Computed values

formula, symmetry, system, measured, method, remark, result
Mg₂In₂S₅, P3̄m1, -, -, r2SCAN+rVV10, -, density 3.64 g/cm^3; ΔE vs. competing phases 41 meV per atom; energy of cohesion 3.86 eV per atom
Ta₄BTe₈, Pbam, interstitial Ni atom, -, r2SCAN+rVV10, -, binding energy E_b of one inserted Ni atom 0.15 eV; V(host + one Ni atom) − V(host) 4.1 Å³; change in the cell's net magnetic moment due to a single nickel interstitial 0.00 μB
rock-salt dysprosium antimonide(100) surface, -, -, -, RPBE, "on (100), C next to Dy, O to Dy and Sb", RPBE dissociative adsorption energy of CO₂ (adjacent fragments) 0.05 eV
ordered Mg₀.₅Hg₀.₅O, R3̄m, -, -, "HSE06 with spin-orbit coupling where it matters, at 300 K", -, electron density-of-states effective mass (HSE06) 1.92 m_0
Ti4GaB2, Cmcm, -, -, r²SCAN, -, heat of formation -0.45 eV per atom
GdPd₅, Cmmm, -, -, r²SCAN, -, density 11.49 g/cm^3; ΔE vs. competing phases 8 meV per atom; energy of cohesion 4.65 eV per atom; Fermi-level density of states 0.60 per eV per atom
Al₂Sn₂O₇, C2/c, -, -, r²SCAN, -, bulk modulus B 116 GPa
Ru₂Pt₃, I4/mmm, -, -, r²SCAN, -, net magnetic moment μ 0.00 μB per atom
ordered InTe₀.₅Se₀.₅(0001) surface, R3m, -, -, r²SCAN, -, surface formation energy 0.03 J m⁻²
CaPbAl4O8, P21, -, -, G₀W₀@r2SCAN (with r2SCAN's spin-orbit coupling added), -, smallest direct bandgap in single-shot GW (G₀W₀) with spin–orbit effects 5.94 eV; calculated minimum direct gap minus fundamental gap from G0W0 with spin-orbit coupling 0.06 eV
Y3CoO6, R-3, -, -, r²SCAN, -, bulk modulus B 157 GPa
1T-HfS2, P-3m1, -, -, r2SCAN+D4, -, net magnetic moment μ 0.00 μB per atom
ordered Mg₀.₅Hg₀.₅Se, I4̄2d, -, -, QSGW with the vertex, -, "vertex-corrected QSGW band gap 2.26 eV; minimum vertical gap E_g,dir at the vertex-corrected QSGW level 2.26 eV"
Ca₄Sb₂Te(100) surface, Fd3̄m, -, -, r2SCAN+rVV10, -, surface formation energy 0.63 J m⁻²
SrCa2CdO4, Cmmm, (010) surface, -, r²SCAN, -, surface formation energy 0.67 J m⁻²
V₅Se₄S₄, C2/m, -, -, r2SCAN+rVV10, -, mean atomic volume 18.4 A^3/atom
Al₂Te₂S(001) surface, Pmmn, -, -, band alignment in G0W0 (on r2SCAN's bands), -, G₀W₀ ionization energy (IE) of the lowest-energy facet 6.85 eV; G0W0 electron affinity 3.79 eV
Cu₂ZnSnTe₂Se₂, P1, -, -, HSE06, -, calculated minimum direct energy gap 0.76 eV; calculated E_g^SOC 0.62 eV
orthorhombic divanadium carbide, -, dilute Ir solute, -, r²SCAN, -, solution energy of Ir 0.21 eV; dissolution energy of iridium at saturation 1.58 eV; misfit volume of Ir 0.3 Å³
Zr₃NiC(011) surface, Cmcm, -, -, the study of adsorption in HSE06 (starting from r2SCAN's structures), -, energy of hydrogen adsorption with the Heyd–Scuseria–Ernzerhof (HSE06) functional -1.25 eV; ΔE_ads(OH) at the HSE06 level -2.448 eV; HSE06 adsorption energy difference E_ads(H) − E_ads(OH) 1.20 eV
Fe₂Co₃Ge, Cmmm, -, -, r²SCAN, -, maximum atomic magnetic moment μ_max 3.12 μB; μ_0M_s 1.81 T; Fermi-level spin polarization magnitude 28 %; energy by which FM order is favored over the best competing order 168 meV per magnetic atom
NaHf₃N₄, P6₃/mmc, -, -, PBEsol, -, net magnetic moment μ 0.00 μB per atom
CaY3Au2, Pmc21, (010) surface, -, r²SCAN, -, energy of hydrogen adsorption with the regularized-restored SCAN (r²SCAN) functional -0.89 eV; energy of chlorine adsorption with the regularized-restored SCAN (r²SCAN) functional -3.39 eV; r²SCAN adsorption energy difference ΔE_H* − ΔE_Cl* 2.50 eV
SrMg₆Zn₃, C2/m, -, -, r2SCAN+rVV10, -, ⟨γ⟩_Wulff 0.927 J m⁻²; area fraction of the dominant facet family in the Wulff shape 16 %; Wulff shape flatness 1.02; elongation of the Wulff polyhedron 1.03; particle sphericity from the Wulff construction 0.96; E_f of a 5 nm nanoparticle 0.039 eV per atom
erniggliite (Tl₂SnAs₂S₆), -, (0001) face, -, r2SCAN+rVV10, -, surface formation energy 0.20 J m⁻²
Ag₂HgI₂(0001) surface, R3̄m, atoms: as cut, -, band alignment in G0W0 (on r2SCAN's bands), -, IP (G0W0) 6.52 eV; G0W0 electron affinity 4.12 eV
ordered Sb₂Se₂.₆₂₅S₀.₃₇₅(11̄1) surface, P1̄, -, -, r2SCAN+rVV10, -, surface formation energy 0.26 J m⁻²
A15 Cr₃Ge, -, -, -, r²SCAN, -, average energy of a set of vacancies 1.09 eV
SmBiO₄, C2/c, -, -, r²SCAN, -, density 8.46 g/cm^3; ΔE vs. competing phases 7 meV per atom
Zr₃TlC₂, P6₃/mmc, -, -, r²SCAN, -, rigidity modulus 97 GPa; E-modulus 238 GPa
Tm2MoO6, C2/c, -, volume 12.45 Å³/atom (diffraction), r²SCAN, -, mean atomic volume 12.2 A^3/atom
CoGa₂Se₄, P3̄m1, -, -, r2SCAN+rVV10, -, E_exfol 16.3 meV/Å²; exfoliation energy without dispersion correction 2.81 meV/Å²